[PBEsol] Heusler TiFe₂Sn in Fm3̄m, cubic, (001) in-plane biaxial strain of -0.5%: V/N = 13.2 Å³/atom; vs lab value: unstrained TiFe2Sn (Fm-3m): volume 14.01 Å³/atom (diffraction)
[PW91] Na₃SbO₄ in P4̄3n, cubic, (111) in-plane biaxial strain of +2%: V/N = 16.1 Å³/atom; vs lab value: unstrained Na3SbO4 (P2/c): volume 12.21 Å³/atom (diffraction)
[MACE-MPA-0 (machine-learned potential)] CdMg₂ZnO₄ in Pm, monoclinic: V/N = 13.3 Å³/atom
[CHGNet 0.3.0 (machine-learned potential)] MnTe in P6₃/mmc, hexagonal, (0001) in-plane biaxial strain of -1.5%: V/N = 22.6 Å³/atom; vs lab value: unstrained MnTe (Fm-3m): volume 26.73 Å³/atom (diffraction)
[PET-OMat-S (machine-learned potential)] LiAgB₂C₂ in P3̄m1, trigonal: V/N = 8.9 Å³/atom
[PET-OMAD-S (machine-learned potential)] cubic perovskite RbCdF₃: V/N = 17.2 Å³/atom
[MACE-MPA-0+D3(BJ) (machine-learned potential)] AuSO₃ in P2₁/m, monoclinic: V/N = 14.4 Å³/atom
[PBE] TiTaNbN₃ in Imm2, orthorhombic, +1% uniaxial strain parallel to [010]: V/N = 10.5 Å³/atom
[PET-OMat-S (machine-learned potential)] rhombohedral V₂O₃ (remark: doubtful: it relaxed to a cell whose proportions differ from the given one's by over 8%): V/N = 10.7 Å³/atom; vs lab value: volume 9.91 Å³/atom (diffraction)
[GFN1-xTB (tight binding)] In₈N₇As in R3, rhombohedral (remark: doubtful: it relaxed to a cell whose proportions differ from the given one's by over 8%): V/N = 16.9 Å³/atom
[rigid-ion Morse (force field)] Sn3SiO8 in Cmmm, +3% biaxial strain in the (100) plane: V/N = 11.4 Å³/atom
[SevenNet-l3i5 (machine-learned potential)] SrLa₂Cu₂O₆ in I4/mmm, tetragonal, -1% uniaxial strain parallel to [100]: V/N = 13.6 Å³/atom
[PBEsol] PtCo3Ge2Si2 in Pm: V/N = 12.9 Å³/atom
[PBE] TaSiCSn in Pmm2, orthorhombic, P = 10 GPa: V/N = 15.9 Å³/atom
[MACE-MPA-0 (machine-learned potential)] Cd2SSe in P3m1, P3m1 order with 33% unlike pairs: V/N = 28.2 Å³/atom
[PBE] CoO in I4̄m2, tetragonal: V/N = 11.3 Å³/atom; vs lab value: CoO (Fm-3m): volume 9.68 Å³/atom (diffraction)